Calculated properties

We ran PBEsol on Sr2Pb4TeSe5 in C2/m and found that its electron band mass is 0.18 m0.
When GaAlBAs2P in C2 is calculated with PET-OMAD-S (machine-learned potential), the V/N is 19 Å³/atom.
When a Zn(Ag) center in PtPd9Ag2 in P4/mmm (1/4 substitution) is calculated with r2SCAN, the lattice parameter along the a axis is 3.910 Å, the lattice parameter c is 11.88 Å, the mean distance between the dopant and its 12 nearest neighbours is 2.751 Å and the ΔV_atom/V_atom is -1.009 %.
We ran HSEsol on manganese tungsten oxide in P2/c and found that its calculated width of the largest electronic gap close to E_F is 2.563 eV, its calculated electronic gap between occupied and empty levels is 2.563 eV and its maximum spin magnetic moment on a single atom is 4.547 μ_B. Experiment gives it an ordered moment of 4.6 μB (for Mn, at a low temperature, by neutron powder diffraction, on a polycrystal).
We ran r2SCAN on tricalcium divanadate in C2/m and found that its lattice parameter along the a axis is 9.799 Å, its length of lattice vector b is 5.506 Å, its lattice parameter c is 6.881 Å, its density ρ is 3.442 g/cc, its mean NN distance is 1.845 Å and its β (conventional cell) is 114.5 °. Experimentally, Ca3V2O8 (II, trigonal, R3c) has a density of 3.172 g/cm³.
When the (10-10) facet of IrPt2 in P-3m1 (t_film = 7.2 Å) is calculated with r2SCAN, the mean NN distance is 2.639 Å, the film thickness t from the outermost nuclear positions is 6.136 Å and the minimum nearest-neighbour distance is 2.631 Å.
When Cr substituting for Pt (site 1 of 3) in Pt3Al in P4/mbm (1 in 24) is calculated with PET-OMat-S (machine-learned potential), the ΔE_sub is 0.4 eV.
When MgY4Zn2Al in R-3m is calculated with PET-OMat-S (machine-learned potential) (remark: without LO-TO splitting), the highest optical phonon frequency at Γ is 242 cm⁻¹.
When Cd3Zn2S2Te3 in Imm2 is calculated with r2SCAN, the calculated E_gap is 1.1 eV.
We ran PET-MAD-S 1.6 (machine-learned potential) on a Se(Te) center (site 3 of 3) in Mo2V2S5Te3 in Cm (1/6 substitution) (remark: doubtful: it includes the strain energy of another functional's geometry) and found that its ΔE_sub is -0.9 eV.
We ran r2SCAN on an Y(Au) center in L12-ordered Au3Cu (1/24 substitution) and found that its DOS within ~0.4 eV of E_F is 0.308 states/eV per atom.
We ran r2SCAN on WMoS2Se2 in P-6m2 and found that its calculated width of the largest electronic gap close to E_F is 0.315 eV and its calculated electronic gap between occupied and empty levels is 0.315 eV. Measurements on WMoS2Se2 (alloy, P63/mmc) find an optical gap of 1.74 eV (nanostructure, UV-Vis absorbance).
We ran r2SCAN+D4 on Rb2CaZn2Se3S in Cm and found that its V/N is 27 Å³/atom.
We ran LDA on a neutral Ti(i) center in Ti6Sn2O in Fm-3m (36-site supercell, all Δμ = 0 relative to the elemental phases) (remark: doubtful: it includes the strain energy of another functional's geometry) and found that its defect formation enthalpy ΔH_f is 2.6 eV.
We ran AM05 on a Sn(Al) center in Ti2Cu3Al in P63/mmc (1/6 substitution) (remark: doubtful: it includes the strain energy of another functional's geometry) and found that its ΔE_sub is 0.3 eV.
We ran HSE06 on a Ge(Al) center in CoAl2 in P4/mmm (1/16 substitution) and found that its ΔE_sub is 0.7 eV.
When a neutral W(Cr) center in Ta4WCr in P4/mmm (24-site supercell, all Δμ = 0 relative to the elemental phases) is calculated with PET-OMat-S (machine-learned potential), the defect formation enthalpy ΔH_f is -0.1 eV.
When RbKZrCl6 in I-4 is calculated with SCAN+rVV10, the formation energy is -2.3 eV per atom.
When P substituting for N in La6Sn2NO in Fm-3m (1 in 4) is calculated with WC (remark: doubtful: it includes the strain energy of another functional's geometry), the ΔE_sub is 2.3 eV.
When AuCoO2 in P63/mmc is calculated with HSE06, the calculated width of the largest electronic gap close to E_F is 1.507 eV and the calculated electronic gap between occupied and empty levels is 1.507 eV.
When MnPd3Pt2 in C2 is calculated with r2SCAN+rVV10 (remark: not the ground state), the calculated E_gap is 0.0 eV.
When a two-dimensional crystal of ZnBi2F12 in P-1 (1-layer slab) is calculated with SevenNet-0+D3(BJ) (machine-learned potential), the cleavage energy E_cl is 0.0 J m-2.
We ran r2SCAN on a Ru(Si) center in zircon-type hafnium(IV) silicate (1/8 substitution) (remark: doubtful: two programs disagree under PBEsol) and found that its calculated width of the largest electronic gap close to E_F is 1.271 eV and its calculated electronic gap between occupied and empty levels is 0.379 eV. In experiments on undoped HfSiO4 (amorphous), the band gap is 6.0 eV.
We ran PBEsol on Mg3MnO4 in I4/mmm (remark: not the ground state) and found that its C13 is 104.3 GPa, its C33 is 260.1 GPa, its C44 is 116.9 GPa, its maximum spin magnetic moment on a single atom is 4.186 μ_B, its ν (Hill average) is 0.227 and its polycrystalline P-wave velocity is 8.310 km s⁻¹.
When the (110) facet of elpasolite Rb2NaNiF6 (t_film = 11.8 Å) is calculated with r2SCAN (remark: doubtful), the maximum spin magnetic moment on a single atom is 2.116 μ_B.
When CuP4 in P21/c is calculated with r2SCAN, the minimum nearest-neighbour distance is 2.195 Å.
When a Nb(In) center in chalcopyrite AISe (1/8 substitution) is calculated with r2SCAN+rVV10, the total spin magnetic moment of the cell is 1.926 μ_B and the maximum spin magnetic moment on a single atom is 1.249 μ_B.
When Pt3Ni4 in Immm is calculated with r2SCAN, the formation energy is -0.1 eV per atom.
When Ni4Te3SO4 in I4mm is calculated with PBEsol (remark: doubtful: the cell and its end members may not have kept one structure), the formation energy referenced to the P4/nmm phases of NiTeO and NiSO is -9.761 meV atom⁻¹.
When Sb substituting for Sn (site 1 of 2) in HfSn2Pt2S10 in P3m1 (1 in 6) is calculated with rVV10, the ΔE_sub is 1.0 eV.
When the (010) facet of SrLaIr2Ge4 in Amm2 (t_film = 4.4 Å) is calculated with HSE06, the DOS within ~0.2 eV of E_F is 0.433 states/eV per atom.
We ran r2SCAN on the (100) surface of BeZnSn2As4 in I-4 (8.6 Å film) and found that its surface energy is 0.9 J m-2.